DFT results

CuHgO2 (P3m1)
functional: DFT-PBEsol
crystal density: 9.023 g/cm^3
average nearest-neighbor distance: 1.986 Å
a: 3.241 Å
lattice parameter c: 5.992 Å
average nearest-neighbor distance at the 4-coordinate Cu site: 1.947 Å

ScBN2 (R-3m)
functional: DFT-PBEsol
crystal density: 4.221 g/cm^3
average nearest-neighbor distance: 1.970 Å
a: 2.885 Å
lattice parameter c: 13.72 Å
average nearest-neighbor distance at the 6-coordinate B site: 1.913 Å

TaHfSe4 (P2/m)
functional: rev-vdW-DF2
crystal density: 8.097 g/cm^3
average nearest-neighbor distance: 2.623 Å
a: 6.191 Å
unit cell dimension b: 3.586 Å
lattice parameter c: 6.237 Å
β (conventional cell): 90.06 °

CaZn2Pb2 (P4/nmm)
functional: DFT-PBEsol
crystal density: 7.844 g/cm^3
average nearest-neighbor distance: 2.864 Å
a: 4.641 Å
lattice parameter c: 11.51 Å
average distance from the Pb site to its first coordination shell: 2.781 Å

Co3NiSi4 (R3)
functional: DFT-PBEsol
crystal density: 6.775 g/cm^3
average nearest-neighbor distance: 2.305 Å
a: 6.214 Å
lattice parameter c: 7.648 Å
average nearest-neighbor distance at the 13-coordinate Ni site: 2.519 Å

Ti3Ir3GeSi2 (P-6)
functional: DFT-PBEsol
crystal density: 10.81 g/cm^3
average nearest-neighbor distance: 2.486 Å
a: 6.329 Å
lattice parameter c: 3.758 Å
average nearest-neighbor distance at the 12-coordinate Ir site: 2.731 Å

ZnPbF6 (P4/mmm)
functional: PBE+D3(BJ)
crystal density: 4.350 g/cm^3
average nearest-neighbor distance: 2.090 Å
a: 4.218 Å
lattice parameter c: 8.296 Å
average nearest-neighbor distance at the 6-coordinate Zn site: 2.099 Å

Li2PbNb2O7 (I4/mmm)
functional: DFT-PBEsol
crystal density: 6.113 g/cm^3
average nearest-neighbor distance: 2.031 Å
a: 3.960 Å
lattice parameter c: 17.98 Å
average nearest-neighbor distance at the 12-coordinate Pb site: 2.785 Å

LiAgFeTe2 (C2/m)
functional: DFT-PBEsol
remark: not the ground state
crystal density: 5.630 g/cm^3
average nearest-neighbor distance: 2.677 Å
a: 7.673 Å
unit cell dimension b: 7.500 Å
lattice parameter c: 5.337 Å
β (conventional cell): 125.1 °

Ca2PbBr6 (P-3m1)
functional: DFT-PBE
crystal density: 4.445 g/cm^3
average nearest-neighbor distance: 3.087 Å
a: 5.150 Å
lattice parameter c: 12.47 Å
average distance from the Br site to its first coordination shell: 3.394 Å

Zn3CSe (R32)
functional: rev-vdW-DF2
crystal density: 5.673 g/cm^3
average nearest-neighbor distance: 2.161 Å
a: 6.114 Å
lattice parameter c: 15.57 Å
average nearest-neighbor distance at the 3-coordinate Se site: 2.433 Å

HfVN2 (P-6m2)
functional: DFT-PBE
crystal density: 10.48 g/cm^3
average nearest-neighbor distance: 2.146 Å
a: 2.967 Å
lattice parameter c: 5.350 Å
average nearest-neighbor distance at the 6-coordinate V site: 2.118 Å

Ba2Bi (I4/mmm)
functional: DFT-PBE
crystal density: 5.793 g/cm^3
average nearest-neighbor distance: 3.639 Å
a: 5.361 Å
lattice parameter c: 19.30 Å
average distance from the Ba site to its first coordination shell: 4.013 Å

GeInSbS4 (R3m)
functional: rVV10
crystal density: 4.413 g/cm^3
average nearest-neighbor distance: 2.636 Å
a: 3.894 Å
lattice parameter c: 37.61 Å
average nearest-neighbor distance at the 6-coordinate In site: 2.702 Å

Mn3GaN (Pm-3m)
functional: DFT (LDA)
crystal density: 8.192 g/cm^3
average nearest-neighbor distance: 2.000 Å
a: 3.693 Å
average nearest-neighbor distance at the 12-coordinate Ga site: 2.612 Å
experimental value: a = 3.898 Å (diffraction)

Li2Co3Ni3C2 (P-4m2)
functional: DFT-PBEsol
crystal density: 6.468 g/cm^3
average nearest-neighbor distance: 1.993 Å
a: 3.685 Å
lattice parameter c: 7.387 Å
average nearest-neighbor distance at the 12-coordinate Li site: 2.608 Å

MgGeZn2O4 (Ima2)
functional: DFT-PBEsol
crystal density: 4.513 g/cm^3
average nearest-neighbor distance: 1.979 Å
a: 6.577 Å
unit cell dimension b: 7.932 Å
lattice parameter c: 8.229 Å
average nearest-neighbor distance at the 4-coordinate Ge site: 2.148 Å

SrV2As2 (P-3m1)
functional: DFT-PBEsol
crystal density: 5.558 g/cm^3
average nearest-neighbor distance: 2.582 Å
a: 3.939 Å
lattice parameter c: 7.545 Å
average nearest-neighbor distance at the 4-coordinate V site: 2.470 Å

L10 PtNi (P4/mmm)
functional: DFT-PBEsol
crystal density: 16.54 g/cm^3
average nearest-neighbor distance: 2.595 Å
a: 2.680 Å
lattice parameter c: 3.547 Å
average nearest-neighbor distance at the 12-coordinate Ni site: 2.624 Å

rutile NbO2 (P4_2/mnm)
functional: DFT-PBEsol
crystal density: 5.935 g/cm^3
average nearest-neighbor distance: 2.012 Å
a: 4.922 Å
lattice parameter c: 2.885 Å
average nearest-neighbor distance at the 6-coordinate Nb site: 2.043 Å
experimental value: density = 5.9 g/cm³ (rutile type), a = 4.84 Å (rutile)

Cu2NiSn (Pmmn)
functional: DFT-PBEsol
crystal density: 9.532 g/cm^3
average nearest-neighbor distance: 2.580 Å
a: 4.276 Å
unit cell dimension b: 5.230 Å
lattice parameter c: 4.744 Å
average nearest-neighbor distance at the 12-coordinate Cu site: 2.654 Å

cubic Li3Bi, (001) plane strained biaxially by -1.2%
functional: DFT-PBEsol
crystal density: 5.255 g/cm^3
average nearest-neighbor distance: 2.868 Å
shortest Li–X distance (X in the first shell): 2.868 Å
maximum distance from Li to its first-shell neighbors: 2.868 Å
lattice strain perpendicular to the (001) planes: 1.420 %
experimental value: unstrained Li3Bi (cubic, Fm-3m): density = 4.98 g/cm³

Zn3PbTe4 (P6_3mc)
functional: DFT-PBEsol
crystal density: 5.969 g/cm^3
average nearest-neighbor distance: 2.695 Å
a: 8.843 Å
lattice parameter c: 7.508 Å
average nearest-neighbor distance at the 4-coordinate Pb site: 3.073 Å

ScY2AlN4 (P-42m)
functional: DFT-PBE
crystal density: 4.155 g/cm^3
average nearest-neighbor distance: 2.069 Å
a: 5.006 Å
lattice parameter c: 4.878 Å
average nearest-neighbor distance at the 4-coordinate Y site: 2.251 Å

ZrPtS4 (P2/m)
functional: PBE+D3(BJ)
crystal density: 5.828 g/cm^3
average nearest-neighbor distance: 2.449 Å
a: 5.627 Å
unit cell dimension b: 3.607 Å
lattice parameter c: 5.827 Å
β (conventional cell): 92.91 °

Fe2Ni3Ag3 (P4mm)
functional: DFT-PBE
crystal density: 9.128 g/cm^3
average nearest-neighbor distance: 2.557 Å
a: 3.850 Å
lattice parameter c: 7.503 Å
average distance from the Ni site to its first coordination shell: 2.578 Å

CaB6 (Pm-3m)
functional: DFT-PBE
crystal density: 2.447 g/cm^3
average nearest-neighbor distance: 1.869 Å
a: 4.145 Å
average nearest-neighbor distance at the 24-coordinate Ca site: 3.048 Å
experimental value: density = 2.44 g/cm³ (X-ray density), a = 4.15 Å (CaB6 type (D21))

PdCuAuSn (Pmm2)
functional: DFT-PBEsol
crystal density: 12.61 g/cm^3
average nearest-neighbor distance: 2.743 Å
a: 4.491 Å
unit cell dimension b: 5.927 Å
lattice parameter c: 4.804 Å
average nearest-neighbor distance at the 12-coordinate Au site: 2.842 Å

Ba2GaFeO4F2 (I4/mmm)
functional: DFT (LDA)
crystal density: 6.684 g/cm^3
a: 5.488 Å
average nearest-neighbor distance at the 6-coordinate Fe site: 1.992 Å

CdZnS2 (R-3m)
functional: DFT-PBEsol
crystal density: 5.694 g/cm^3
average nearest-neighbor distance: 2.568 Å
a: 3.670 Å
lattice parameter c: 18.14 Å
average nearest-neighbor distance at the 6-coordinate S site: 2.605 Å

6H-CdI2 (P3m1)
functional: PBE+D3(BJ)
crystal density: 5.724 g/cm^3
average nearest-neighbor distance: 3.001 Å
a: 4.245 Å
lattice parameter c: 20.43 Å
shortest interatomic distance involving Cd: 3.000 Å
experimental value: CdI2 (α, hexagonal): density = 5.67 g/cm³ (303 K)

cubic TiH2, (110) plane strained biaxially by -2.25%
functional: DFT-PBE
crystal density: 3.869 g/cm^3
average nearest-neighbor distance: 1.892 Å
shortest Ti–X distance (X in the first shell): 1.892 Å
maximum distance from Ti to its first-shell neighbors: 1.929 Å
lattice strain perpendicular to the (110) planes: 3.614 %
experimental value: unstrained TiH2 (fcc, Fm-3m): density = 3.75 g/cm³